RPBE predicts that ErPt3 (space group Pm-3m) has a mean atomic volume of 18 Å³ per atom. Experiment gives it a volume of 16.63 Å³/atom (diffraction).
PBE0 gives Na2Ga2GeS6 (space group #43) a mean atomic volume of 24 Å³ per atom. In experiments on it, the volume is 23.31 Å³/atom (293 K, diffraction).
HSEsol predicts that inverse spinel MgIn2S4 (space group #74) has a mean atomic volume of 22 Å³ per atom. Measurements on MgIn2S4 (Fd-3m) find a volume of 21.80 Å³/atom (diffraction).
revPBE+D3 gives Bi12GeO20 (space group I23) a mean atomic volume of 16 Å³ per atom. In the lab, it shows a volume of 15.82 Å³/atom (diffraction).
B3LYP predicts that Sc3CrO6 (space group #148) has a mean atomic volume of 12 Å³ per atom.
rev-vdW-DF2 gives hexagonal perovskite Ba5Nb4O15 a mean atomic volume of 14 Å³ per atom. Experiment gives it a volume of 14.28 Å³/atom (298 K, diffraction).
r²SCANh gives Gd2CuO4 (space group #139) a mean atomic volume of 13 Å³ per atom. In the lab, it shows a volume of 12.75 Å³/atom (diffraction).
vdW-DF-cx predicts that Ta4AlC3 (space group #194) has a mean atomic volume of 13 Å³ per atom. Experiment gives it a volume of 12.64 Å³/atom (293 K, diffraction).
PBE0 gives RbPb2Br5 (space group #140) a mean atomic volume of 34 Å³ per atom. Experimentally, it has a volume of 32.05 Å³/atom (diffraction).
PBEsol gives antifluorite Li2Te (space group Fm-3m) a mean atomic volume of 22 Å³ per atom. As measured, Li2Te (Fm-3m) has a volume of 22.93 Å³/atom (diffraction).
HSEsol gives hcp Re a mean atomic volume of 14 Å³ per atom. As measured, it has a volume of 14.71 Å³/atom (diffraction).
rev-vdW-DF2 predicts that α-Ta2C has a mean atomic volume of 14 Å³ per atom. In the lab, it shows a volume of 13.77 Å³/atom (293 K, diffraction).
HSEsol gives double perovskite Ba2MgWO6 a mean atomic volume of 13 Å³ per atom. In the lab, Ba2MgWO6 (Fm-3m) shows a volume of 13.35 Å³/atom (diffraction).
PBE predicts that wurtzite InN has a mean atomic volume of 16 Å³ per atom. Experimentally, it has a volume of 15.39 Å³/atom (diffraction).
HSE06+D3 gives BiTaO4 (space group Pnna) a mean atomic volume of 13 Å³ per atom. In the lab, it shows a volume of 13.72 Å³/atom (diffraction).
AM05 predicts that B1 CaO has a mean atomic volume of 14 Å³ per atom. As measured, it has a volume of 13.91 Å³/atom (diffraction).
vdW-DF2 predicts that Hf2InC MAX phase has a mean atomic volume of 19 Å³ per atom.
revPBE predicts that B1 KBr has a mean atomic volume of 41 Å³ per atom. In the lab, it shows a volume of 35.94 Å³/atom (diffraction).
PET-OMat (a learned potential that was trained on PBE), at its own relaxed structure and not DFT's predicts that hexagonal WC has a mean atomic volume of 11 Å³ per atom. In experiments on it, the volume is 10.38 Å³/atom (diffraction).
HSEsol predicts that rock-salt LaTe (space group #225) has a mean atomic volume of 33 Å³ per atom. Measurements on it find a volume of 33.32 Å³/atom (diffraction).
r2SCAN gives tetragonal BaO2 (space group I4/mmm) a mean atomic volume of 17 Å³ per atom. Experimentally, it has a volume of 16.52 Å³/atom (diffraction).
r²SCAN+rVV10 predicts that K2S (space group Fm-3m) has a mean atomic volume of 33 Å³ per atom. When it is measured, the volume is 33.65 Å³/atom (diffraction).
r2SCAN gives roquesite (CuInS2) a mean atomic volume of 21 Å³ per atom. When CuInS2 (I-42d) is measured, the volume is 21.04 Å³/atom (diffraction).
rVV10 gives tetragonal BiOBr (space group #129) a mean atomic volume of 22 Å³ per atom. When it is measured, the volume is 20.64 Å³/atom (diffraction).